DFT results

compound  space group  case  theory  remark  result  expt.
gray arsenic  R-3m, #166  biaxially strained by -1.2% in the (0001) plane  r2SCAN+D3(BJ)  -  min. optical phonon freq. at Γ (imag. as negative) 201.0 cm-1  -
Au3Ca2In2Pd  P3m1, #156  at 2 GPa  rMGGAC  doubtful: the run may have ended in a false, metastable or unconverged electronic or spin state  density of electronic states g(E) within roughly 0.2 eV on either side of the Fermi level 0.463 states/eV per atom  -
CdI2-type iron dibromide  -  FM configuration  v2-sregTM  -  density of electronic states g(E) within roughly 0.4 eV on either side of the Fermi level 0.778 states/eV per atom; DOS spin polarization near EF -99.86 %; maximum atom-resolved spin moment 3.535 Bohr magnetons  FeBr2 (P-3m1): ordered moment 3.9 μB (for Fe)
AgMn2Se4Sn  I-42m, #121  -  v2-sregTM  -  density of electronic states g(E) within roughly 0.2 eV on either side of the Fermi level 0.565 states/eV per atom; maximum atom-resolved spin moment 4.157 Bohr magnetons  -